formula & symmetry & case & functional & remark & result & experiment \\
\hline
Sb2Se2S & R3m & - & rev-vdW-DF2 & - & atomic volume 26 Å^3/atom & - \\
Y$_2$Co$_2$In & P4/mbm & - & DFT-PBEsol & - & shear modulus (VRH average) 40.91 GPa; modulus of elasticity (Hill average) 106.9 GPa; stiffness matrix element C11 137.7 GPa; stiffness matrix element C12 68.76 GPa; stiffness matrix element C13 74.43 GPa; stiffness matrix element C33 117.3 GPa & - \\
CaPb$_3$ & Pm$\bar{3}$m & (001) in-plane biaxial strain of -3% & DFT-r2SCAN & - & atomic volume 29 Å^3/atom & unstrained CaPb3 (Pm-3m): volume 29.25 Å³/atom (diffraction) \\
L10 manganese aluminum & - & - & DFT (LDA) & doubtful: it includes the strain energy of another functional's geometry & enthalpy of formation -0.1 eV atom⁻¹ & MnAl (phase not stated): formation enthalpy -43.4 kJ/mol \\
TaNbSi$_3$C$_5$ & P3m1 & [1$\bar{1}$00] axis strained uniaxially by -2% & DFT-r2SCAN & - & lattice parameter a 3.142 Å; cell parameter along the c axis 13.62 Å; ρ 5.890 g/cm3; mean nearest-neighbor separation 1.929 Å; shortest C–neighbor distance in the first coordination shell 1.875 Å; maximum first-shell C–neighbour separation r$_{max}$ 2.153 Å & - \\
Tl2LiMnH6 & P-3m1 & at 4 GPa & DFT-HSE06 & - & largest local spin magnetic moment μ$_{spin}$ 1.694 μB & - \\
Mo$_2$Fe$_3$Al & P4/mmm & - & DFT-PBEsol & - & atomic volume 12 Å^3/atom & - \\
PtCo$_4$ & I4/m & - & DFT-PBEsol & - & net magnetization 1.4 μ_B/atom & - \\
LaCoZn$_3$ & Pm$\bar{3}$m & at a pressure of 10 GPa & DFT (LDA) & - & net magnetization 0.0 μ_B/atom & - \\
Ti2SC & P63/mmc & - & DFT (LDA) & doubtful: it includes the strain energy of another functional's geometry & enthalpy of formation -1.5 eV atom⁻¹ & - \\
rhombohedral BaTiO3 & R3m & - & SevenNet-l3i5 (machine-learned potential) & - & enthalpy of formation -3.1 eV atom⁻¹ & BaTiO3 (α): formation enthalpy -1651.8 kJ/mol (298 K) \\
MgMnCuPt & F$\bar{4}$3m & - & r2SCAN+rVV10 & not the ground state & enthalpy of formation -0.4 eV atom⁻¹ & - \\
Rb$_2$NbBr$_2$I$_4$ & C2/m & - & DFT-r2SCAN & - & shortest Nb–neighbor distance in the first coordination shell 2.545 Å; maximum first-shell Nb–neighbour separation r$_{max}$ 2.831 Å & - \\
Ta$_2$RuAl$_3$ & P6$_3$/mmc & - & rSCAN & doubtful: it includes the strain energy of another functional's geometry & enthalpy of formation -0.5 eV atom⁻¹ & - \\
Sc2H2FBr3 & P3m1 & - & PET-MAD-S 1.6+D3(BJ) (machine-learned potential) & - & stiffness matrix element C44 9.84 GPa; Poisson's ratio from the Hill-averaged bulk and shear moduli 0.260 & - \\
AgF$_2$H & R$\bar{3}$m & - & DFT-r2SCAN & - & calculated minimum direct energy gap 1.933 eV & - \\
FeCo$_2$Al$_3$ & I4/mmm & - & PET-OMat-S (machine-learned potential) & - & atomic volume 12 Å^3/atom & - \\
MnFe$_8$Ni$_3$ & Pmmm & - & OFR2 & - & net magnetization 2.2 μ_B/atom & - \\
Hf$_6$NiGa$_2$ & P$\bar{6}$2m & [0001] axis strained uniaxially by -1.5% & DFT-PBEsol & - & atomic volume 18 Å^3/atom & - \\
LuTaO$_4$ (lutetium tantalate) & I4$_1$/amd & - & DFT-PBEsol & - & Im(ñ) at 193 nm 1.401 & - \\
Mn$_4$CoPtNi$_4$ & P4/m & - & DFT-PBEsol & not the ground state & bulk modulus B 180 GPa & - \\
RbTlZn$_2$Bi$_2$ & P$\bar{3}$m1 & - & DFT (LDA) & - & calculated band gap 0.0 eV & - \\
C$_6$H$_{14}$O$_5$ & C2 & at a pressure of 1.5 GPa & r2SCAN+rVV10 & - & electron effective mass 3.15 m₀ & - \\
SrHfO$_3$ (strontium hafnate) & P4mm & - & DFT-PBEsol & - & atomic volume 14 Å^3/atom & - \\